Computed values

In the lab, C16H8N2 (P-1) shows a volume of 10.40 Å³/atom (293 K, diffraction).
Q: What does PET-OMat-S+D3(BJ) (machine-learned potential) give for C16H8N2 [P-1, No. 2]?
A: The mean atomic volume is 10.0 A^3/atom.

Task: estimate the HSE06 result for PbWS2Se2 [C2/m, No. 12] (remark: doubtful: it includes the strain energy of another functional's geometry).
Answer: E_f -0.24 eV atom⁻¹

Task: estimate the SevenNet-0 (machine-learned potential) result for Rb2NbBr2I4 [C2/m].
Answer: mean atomic volume 42.3 A^3/atom

Task: estimate the optPBE-vdW result for LaPd2Al2 [P4/nmm, No. 129].
Answer: mean atomic volume 20.1 A^3/atom

Q: What does PBEsol give for Sc4AgHg2In [R-3m, No. 166]?
A: The E_f is -0.47 eV atom⁻¹.

Experiment gives AuSn (P63/mmc) a volume of 22.35 Å³/atom (diffraction).
Task: estimate the PBEsol result for yuanjiangite (AuSn).
Answer: mean atomic volume 22.6 A^3/atom

Q: What does MACE-MPA-0 (machine-learned potential) give for Hf5TaGeC3 [P3m1, No. 156]?
A: The lowest zone-centre optic mode frequency (negative when imaginary) is -45.37 cm^-1.

Q: What does BLYP give for Ta2Nb4FeIr [Pm, No. 6] (remark: doubtful: it includes the strain energy of another functional's geometry)?
A: The E_f is -0.19 eV atom⁻¹.